Calculated properties

Co$_4$HfZrSi$_4$ (space group Cmmm, #65), sheared by +3.6% between the [010] and [100] axes | GGA-PBEsol | calculated band gap: 0.00 eV
antimony telluride, two-dimensional (2D) nanosheet, uniaxial strain ε$_{xx}$ = +1.6%, x ∥ shortest lattice vector | DFT-LDA (remark: without LO-TO splitting) | highest zone-center phonon: 181 cm-1
ordered In$_{0.75}$Ga$_{0.25}$Te (space group I422, #97), +1.5% (110) biaxial strain | GGA-PBEsol | volume: 30.1 Å³/atom
Al$_3$B$_3$N$_4$P$_2$ (space group Amm2, #38) | DFT-LDA (remark: doubtful: the average over energy may be far from the value at the Fermi level itself, and can even change the other way) | density of states within about 0.4 eV of the Fermi level: 0.108 states/eV per atom
hafnium silicate (space group I-4m2, #119) | r²SCAN | electron effective mass: 1.51 m_e
HfPtSe4 (space group C2/m), -0.8% biaxial strain in the (100) plane | DFT-LDA | volume: 22.1 Å³/atom
ordered WSe$_{0.5}$Te$_{1.5}$ (space group Pm, #6) | DFT-LDA | volume: 23.4 Å³/atom
TiCrN$_2$ (space group P4/mmm, #123), +1.2% (110) biaxial strain | MACE-MPA-0 (machine-learned potential) | energy relative to the unstrained cell: 3.167 meV/atom | mean in-plane stress, positive in tension: 4.600 GPa
Ga$_5$AlN$_6$ (space group Cm, #8), -2.4% (001) biaxial strain | GGA-PBE | volume: 11.1 Å³/atom
manganese dioxide (space group P4$_2$nm, #102), (001) biaxial strain, ε$_∥$ = +3%, ε$_⊥$ = 0 | GGA-PBE | magnetic moment: 0.00 μB/atom
ordered Sn$_{0.25}$Ge$_{0.75}$ (space group P6$_3$mc, #186), -0.5% (0001) biaxial strain | GGA-PBEsol | lattice constant a: 4.146 Å | lattice constant c: 13.71 Å | density: 5.478 g/cm³ | mean distance to the nearest neighbour: 2.510 Å | shortest distance from Sn to its first shell of neighbours: 2.588 Å | longest distance from Sn to its first shell of neighbours: 2.638 Å
Hf2ZrTiS2Se6 (space group Cm), -0.75% biaxial strain in the (100) plane | rev-vdW-DF2 | density of states within about 0.4 eV of the Fermi level: 0.184 states/eV per atom | energy relative to the unstrained cell: 1.205 meV/atom | mean in-plane stress, positive in tension: -1.044 GPa
PtCoGeSi (space group P21/m) | MACE-MPA-0 (machine-learned potential) | formation energy: -0.51 eV/atom
Sn$_2$HfSiO$_8$ (space group Cmm2, #35) | GGA-PBE | hole mass (harmonic mean over directions): 1.646 m_e
gallium(II) sulfide, two-dimensional (2D) nanosheet | GGA-PBE | ionization potential: 6.27 eV
sylvite (potassium chloride) | GGA-PBE | volume: 32.5 Å³/atom [experimental value: volume = 30.94 Å³/atom (diffraction)]
Cr2SiO4 (space group Fddd), +3% uniaxial strain along [001] | GGA-PBE | volume: 11.4 Å³/atom [experimental value: unstrained Cr2SiO4 (Fddd): volume = 10.89 Å³/atom (diffraction)]
ordered Ge$_{1.5}$Si$_{1.5}$N$_4$ (space group C2, #5), -1.2% (010) biaxial strain | HSE06@PBE | calculated band gap: 4.32 eV
In$_3$GaPAs$_3$ (space group Pm, #6), +2.4% (100) biaxial strain | PET-MAD-S 1.6+D3(BJ) (machine-learned potential) | volume: 26.4 Å³/atom
ordered Ga$_{0.5}$In$_{0.5}$N (space group P3m1, #156) | PET-OMAD-S (machine-learned potential) | volume: 13.4 Å³/atom
SnO (space group Pmn21), -1% uniaxial strain along [001] | HSE06+D3(BJ) | calculated band gap: 2.01 eV [experimental value: unstrained SnO (P4/nmm): band gap = 0.7 eV (indirect, approximate)]
LiCd (space group Pm-3m, #221), at a pressure of 1 GPa | GGA-PBE | volume: 18.0 Å³/atom
CoFe (space group R-3m, #166) | DFT-LDA | magnetic moment: 1.56 μB/atom [experimental value: CoFe (ordered CsCl type, Pm-3m): saturation moment per atom = 2.5 μB (298 K, atomically ordered, approximate value)]
TiMoS$_4$ (space group Pm, #6) | DFT-LDA (remark: doubtful: it includes the strain energy of another functional's geometry) | formation energy: -1.15 eV/atom
MoReS$_4$, two-dimensional (2D) nanosheet, +6% in-plane biaxial strain | WC | density of states within about 0.2 eV of the Fermi level: 0.615 states/eV per atom
lanthanum hexaboride (space group Pm-3m, #221) | GGA-PBE | bulk modulus: 175 GPa [experimental value: bulk modulus = 173 GPa (CaB6 type)]
PbAl$_2$HfO$_6$ (space group R32, #155) | MACE-MPA-0 (machine-learned potential) | volume: 10.9 Å³/atom
Ga$_4$Te$_2$SeS (space group P3m1, #156) | PBE+D3(BJ) | formation energy: -0.44 eV/atom
B1 aluminum nitride | DFT-LDA | volume: 8.0 Å³/atom [experimental value: AlN (P63mc): volume = 10.43 Å³/atom (diffraction)]
LiCaGa$_2$ (space group F-43m, #216) | PET-MAD-S 1.6 (machine-learned potential) | formation energy: -0.32 eV/atom
ordered Ga$_{0.4}$Al$_{0.6}$As (space group R3m, #160), (10-10) biaxial strain, ε$_∥$ = -4.5%, ε$_⊥$ = 0 | GGA-PBE | hole mass (harmonic mean over directions): 0.187 m_e | energy relative to the unstrained cell: 53.57 meV/atom | mean in-plane stress, positive in tension: -8.796 GPa
K4SbTaO6 (space group P3) | GGA-PBE | elastic constant C33: 107.4 GPa | elastic constant C44: 3.53 GPa | Poisson's ratio (Hill average): 0.348